* half-Heusler MgCuBi: DFT (PBEsol) density of states within about 0.4 eV of the Fermi level 0.177 states/eV per atom
* Ca4Ti2SiGeO12 (I4/mmm): MACE-MPA-0+D3(BJ) (machine-learned potential) (remark: doubtful: the cell and its end members may not have kept one structure) energy of mixing from Ca2TiSiO6 and Ca2TiGeO6 in the P4/mmm structure -1.541 meV/atom
* galena (PbS) (No. 225), (001) facet, 17.7 Å thick film: WC electron affinity 3.4 eV [experiment: PbS (Fm-3m): electron affinity 4.6 eV (300 K)]
* ordered inverse spinel Zn₂TiO₄: DFT (r2SCAN) lattice constant a 6.011 Å, lattice constant c 8.395 Å [experiment: a = 5.993, c = 8.427 Å (powder)]
* CuPt-type InGaAs₂(112̄0), 6.2 Å thick film: SCAN ionization potential 5.1 eV
* Co₃Se₄(001) (No. 12), 10.6 Å thick film: DFT (LDA) surface energy 1.4 J/m²
* AgCu₂(112̄0) (No. 164), 4.0 Å thick film: DFT (r2SCAN) mean distance to the nearest neighbour 2.500 Å, distance between the film's outermost nuclei 2.912 Å, shortest distance between two atoms 2.360 Å
* Mg₃Au(0001) (No. 194), 12.8 Å thick film: DFT (PBE) mean distance to the nearest neighbour 2.771 Å, distance between the film's outermost nuclei 11.29 Å, shortest distance between two atoms 2.717 Å
* Al6GaBAs8 (P3m1): hybrid DFT (HSE06) theoretical band gap 0.8 eV
* CoCuAl (F-43m), (110) surface, 7.9 Å film: DFT (r2SCAN) (remark: doubtful: it includes the strain energy of another functional's geometry) surface energy 0.9 J/m²
* Cu₃Sn (No. 194), In-on-Sn substitution, substituted fraction x = 1/6: DFT (r2SCAN) density of states within about 0.4 eV of the Fermi level 0.260 states/eV per atom
* ZrSnS₄ (No. 10), 2D sheet, 1 ML: DFT (r2SCAN) electron affinity 6.3 eV